First-principles data

ordered PbHf0.5Ti0.5O3 (No. 123), at a pressure of 9 GPa | r2SCAN | volume: 12.6 Å³ per atom
AlNdGe (No. 109), biaxially strained by +2.4% in the (001) plane | LDA | lattice constant a: 4.263 Å | lattice constant c: 14.36 Å | density: 6.208 g/cm³ | mean distance to the nearest neighbour: 2.667 Å | shortest distance from Nd to its first shell of neighbours: 3.187 Å | longest distance from Nd to its first shell of neighbours: 3.252 Å [experiment: unstrained AlNdGe (LaPtSi-type tetragonal, I41md): a = 4.236, c = 14.657 Å (300 K, powder XRD)]
half-Heusler PdScSb (No. 216), biaxially strained by +2.25% in the (110) plane | LDA (remark: doubtful: the gap is so narrow that the bands may be crossed or inverted) | calculated band gap: 0.11 eV [experiment: unstrained PdScSb (F-43m): band gap = 0.23 eV]
Cs2TlGaBr3F3 (R3m) | PBE | density: 4.746 g/cm³ | mean distance to the nearest neighbour: 2.672 Å | lattice constant a: 7.436 Å | lattice constant c: 18.34 Å | mean distance from the Br site to its first shell of neighbours: 2.750 Å
Hf2TiO6 (No. 21), shear strain of +2.4% between the [100] and [010] directions | PBEsol | mean distance to the nearest neighbour: 1.864 Å | shortest distance from O to its first shell of neighbours: 1.804 Å | longest distance from O to its first shell of neighbours: 1.945 Å
Nb3Ta3CN2 (No. 156) | MACE-MPA-0 (machine-learned potential) | formation energy: -0.75 eV per atom
Ga3Ni2 (No. 164) | PBE | density of states within about 0.2 eV of the Fermi level: 0.304 states/eV per atom
ordered Mg0.5Zn0.5O (No. 115), biaxially strained by -3% in the (001) plane | PBEsol0 | calculated band gap: 4.41 eV [experiment: Mg0.5Zn0.5O (alloy, P63mc): band gap = 4.5 eV (film)]
CuPbPF (No. 123) | PBEsol | volume: 18.4 Å³ per atom
CdBaAs2O7 (No. 2), biaxially strained by +1.5% in the (001) plane | PBEsol | longest distance from As to its first shell of neighbours: 1.792 Å | strain normal to the (001) plane: -1.283 %
ordered Mg0.5Cd0.5GeO3 (No. 146) | PET-MAD-S 1.6 (machine-learned potential) | volume: 10.5 Å³ per atom
K2Zn3Te4 (P-43m), at 1 GPa | HSE06@PBE | calculated smallest direct gap: 1.504 eV
BiF3 (No. 225), P-43m symmetry prior to optimization | LDA | volume: 11.3 Å³ per atom [experiment: volume = 12.10 Å³/atom (295 K, diffraction)]
ZrHf2Y (No. 25) | LDA | calculated band gap: 0.00 eV
La2GeBr2 (No. 166) | MACE-MPA-0+D3(BJ) (machine-learned potential) | lowest optical phonon at the zone centre (negative if imaginary): 57.64 cm⁻¹
ZrCo2Si2 (No. 139) | MACE-MPA-0 (machine-learned potential) | volume: 13.6 Å³ per atom
breithauptite (NiSb) (P63/mmc) | TPSS | density of states within about 0.2 eV of the Fermi level: 0.508 states/eV per atom | mean Fermi velocity: 6.765 10⁵ m/s
AlGaNAs (No. 160), uniaxial [0001] strain of -0.5% | PET-MAD-S 1.6 (machine-learned potential) | volume: 16.0 Å³ per atom
Mg2Cd2HgSe5 (P3m1) | PET-MAD-S 1.6 (machine-learned potential) | bulk modulus: 48 GPa
rock-salt InN (Fm-3m) | PBEsol | volume: 12.5 Å³ per atom [experiment: InN (P63mc): volume = 15.39 Å³/atom (diffraction)]
GaP (No. 216), at the lattice parameters of InP | HSE06 | calculated band gap: 0.30 eV [experiment: unstrained GaP (phase not stated): band gap = 2.24 eV (indirect, fundamental absorption edge)]
TaNbN2 (Imm2) | r²SCAN+rVV10 | density of states within about 0.2 eV of the Fermi level: 0.045 states/eV per atom
CuAu-I Al0.5In0.5As, uniaxial [110] strain of +1.6% | PET-OMAD-S (machine-learned potential) (remark: without LO-TO splitting) | highest zone-center phonon frequency: 336 cm⁻¹
VWS4 (No. 187) | PBE+D3(BJ) | formation energy: -0.97 eV per atom